First-principles data

Q: What does r2SCAN+rVV10 give for Li₃Ca₂AlAs₂Se₂ [P2/m]?
A: The bulk modulus is 50 GPa.

Task: estimate the DFT-PBEsol result for Sc₈HfB₁₂N₂F [P3̄m1].
Answer: bulk modulus 186 GPa

Q: What does DFT (r2SCAN) give for CuAsTe [Pnma]?
A: The bulk modulus is 60 GPa.

Q: What does DFT (r2SCAN) give for titanium bismuth oxide (Ti₂BiO) [Cmmm]?
A: The bulk modulus is 72 GPa.

Task: estimate the r2SCAN+U result for Ni7Rh2O10 [P-1].
Answer: bulk modulus 193 GPa

Q: What does r2SCAN+rVV10 give for MnIn₁₅Te₇Se₁₆I [Cm]?
A: The bulk modulus is 18 GPa.

Task: estimate the DFT (r2SCAN) result for TlLu7Ge4O20 [P-1].
Answer: bulk modulus 94 GPa

Q: What does DFT (r2SCAN) give for Zr [Cmcm]?
A: The bulk modulus is 96 GPa.
As measured, Zr (P63/mmc) has a bulk modulus of 95.3 GPa (polycrystal, ultrasonic interferometry).

Q: What does DFT (r2SCAN) give for Ba3Pd2 [P63/mmc]?
A: The bulk modulus is 26 GPa.

Q: What does r2SCAN+rVV10 give for calcium magnesium telluride (Ca₃MgTe₄) [I4/mmm]?
A: The bulk modulus is 43 GPa.

Task: estimate the DFT (r2SCAN) result for K7CuTa8O24 [P4mm].
Answer: bulk modulus 183 GPa

Task: estimate the DFT (r2SCAN) result for lithium mercury indium sulfide (LiHg₂InS₄) [I4̄].
Answer: bulk modulus 48 GPa